First-principles data

crystal & symmetry & system & method & volume [Å^3/atom] & measured \\
\hline
Cd$_3$Ge$_4$Te$_7$ & R3 & - & r2SCAN+rVV10 & 27.3 & - \\
SrTiN$_2$ & P4/nmm & - & HSE & 14.4 & - \\
LuMgCuAs2 & P3m1 & - & HSE & 20.2 & - \\
PdSe$_2$Br$_6$ & P-1 & - & r2SCAN+rVV10 & 30.2 & - \\
Sr$_2$WO$_5$ & C2/c & no spin & r²SCAN & 13.6 & - \\
RbKBr$_2$ & Fm-3m & - & r2SCAN+rVV10 & 32.2 & - \\
BaPtGa & P2$_1$3 & - & r²SCAN & 27.1 & - \\
Ba$_2$Bi & R-3m & - & r²SCAN & 59.9 & - \\
RbZn$_2$(BO$_3$)Br$_2$ & R32 & - & r²SCAN & 23.5 & - \\
Bi$_3$TeBr$_7$ & P3m1 & - & HSE06+D3 & 33.8 & - \\
Hg$_4$SbCl$_5$ & P1 & - & r2SCAN+rVV10 & 27.9 & - \\
Zn$_2$Se$_4$O$_9$ & C2 & - & r2SCAN+rVV10 & 14.0 & - \\
thallium fluoride & Cmcm & - & r2SCAN+rVV10 & 25.1 & TlF (Pma2): volume = 21.63 Å³/atom (diffraction) \\
MgPtPb & F-43m & - & r2SCAN+rVV10 & 22.0 & - \\
P-gold(I) bromide & - & - & vdW-DF-cx & 27.1 & volume = 28.02 Å³/atom (diffraction) \\
BaAgCoF$_6$ & R3 & no spin & r2SCAN+U & 13.8 & - \\
Ga$_4$SnTeSe$_3$ & Pnma & - & r2SCAN+rVV10 & 26.4 & - \\
rhombohedral F6Rb3Tb & R3 & - & r²SCAN & 21.5 & - \\
K$_2$PtZnO & I4mm & - & r²SCAN & 26.8 & - \\
CsIn$_2$As$_2$ & I4/mmm & - & r2SCAN+rVV10 & 31.7 & - \\
CaSc2S4 & Pnma & - & r²SCAN & 20.8 & volume = 20.63 Å³/atom (diffraction) \\
BaH$_2$S$_2$ & Cmc2$_1$ & - & r2SCAN+rVV10 & 22.2 & - \\
MgMoTe2Cl2 & P3m1 & - & rev-vdW-DF2 & 24.4 & - \\
YZnAl & P-3m1 & - & DFT-LDA & 19.5 & - \\
CaCo$_2$O$_4$ & P2/m & - & r²SCAN & 10.6 & - \\
MgTlBiH & P4/nmm & - & GGA-PBEsol & 20.8 & - \\
cubic perovskite rubidium tantalate & - & - & r²SCAN & 13.2 & RbTaO3 (C2/m): volume = 16.53 Å³/atom (diffraction) \\
La$_3$Th & Pmmm & - & r²SCAN & 35.3 & - \\
Tc$_2$Ir$_3$Pt & Amm2 & - & r²SCAN & 14.3 & - \\
Sr$_2$Ni$_5$Ge$_3$ & R-3m & - & DFT-LDA & 16.6 & - \\
tetraberyllium boride & P-3m1 & - & r²SCAN & 7.6 & Be4B (P4/nmm): volume = 8.00 Å³/atom (diffraction) \\
LaAgOF$_2$ & Pnma & - & r²SCAN & 17.1 & - \\